Simulation summary

We ran PET-OMAD-S (machine-learned potential) on TaNb4CN4 [No. 156] and found that its bulk elastic modulus is 293 GPa.
When GeO2 [C2221] is calculated with PBE+U (remark: doubtful), the directionally averaged hole effective mass (harmonic mean) is 3.810 m₀.
When NiCdO4 [Imma] (at 3 GPa) is calculated with PET-OMAD-S (machine-learned potential), the volume is 13.3 A^3/atom.
When Mg2Cd3Sn3O8 [No. 5] is calculated with DFT (LDA), the conduction-band effective mass is 1.12 m₀.
We ran DFT (LDA) on In2AlGaO6 [No. 146] and found that its computed Eg (direct) is 1.934 eV.
We ran PW91 on TaN (tantalum(III) nitride) [No. 186] and found that its density of states within about 0.2 eV of the Fermi energy is 0.213 states/eV per atom and its average electron speed at the Fermi level is 2.968 10⁵ m/s.
When TiSe2 (titanium(IV) selenide) [No. 164] (on the lattice of HfSe2) is calculated with LDA (VWN), the computed band-gap energy is 0.00 eV. Experiment gives unstrained TiSe2 (1T, normal (undistorted) phase, P-3m1) a band gap of 0.08 eV (single crystal, ARPES).
When WMoSe4 [No. 187] is calculated with PBE+D3(BJ), the lowest ω_opt(Γ) (< 0 if imaginary) is 28.47 cm-1.